DSH predicts that MnHgF6 in R-3 has a computed maximum bandgap in the neighbourhood of the Fermi energy of 5.983 eV, a computed energy gap between occupied and unoccupied states of 5.983 eV and a largest on-site spin moment of 3.101 μ_B.
PET-OMat-S (machine-learned potential) predicts that a neutral Fe-on-Ga antisite (FeGa) in GaNiCoFe in I-4m2 (32-atom cell, chemical potentials of the pure elements) has a formation energy E_f of 0.85 eV.
r2SCAN+SOC gives a (101) slab of Ti3Sb in I4/mcm (11.6 Å thick film) a density of states N(E) averaged over approximately E_F ± 0.2 eV of 0.951 states/eV per atom.
DFT (PBEsol) predicts that a (100) slab of Ga3CuGd in I4mm (8.2 Å thick film) has a computed bandgap of 0.00 eV.
DFT (PBEsol) predicts that a substitutional Br impurity at the Se site (BrSe) in Hf5Se4 in I4/m (on 1 of 12 sublattice sites) has a substitutional energy of 1.19 eV.
HISS predicts that a substitutional Br impurity at the Se site (BrSe) in a sheet of Pd2Te2SeS (on 1 of 4 sublattice sites) has a density of states N(E) averaged over approximately E_F ± 0.4 eV of 0.281 states/eV per atom.
In experiments on Bi2Mg2Ba (P-3m1), the volume is 33.63 Å³/atom (diffraction). DFT (r2SCAN) gives Bi2Mg2Ba in Fmmm an average volume per atom of 32.5 Å^3/atom.
r2SCAN+rVV10 gives the (110) surface of W3Cr2 in P4/mmm (6.4 Å film) a vacuum work function of 4.98 eV.